DFT results

When TeO2 (P41212) is measured, the volume is 14.66 Å³/atom (diffraction).
Q: What does HSE06+D3 give for monoclinic TeO2 (tellurium dioxide) [#15]?
A: The mean atomic volume is 15.1 Å3/atom.

Q: What does r²SCAN+U give for orthorhombic WBO4 [#38]?
A: The mean atomic volume is 9.7 Å3/atom.

Task: estimate the r²SCAN result for cubic V6GeAs [#200].
Answer: mean atomic volume 13.2 Å3/atom

Task: estimate the r²SCAN+D4 result for Mo6P5Te2 [R3m].
Answer: mean atomic volume 16.7 Å3/atom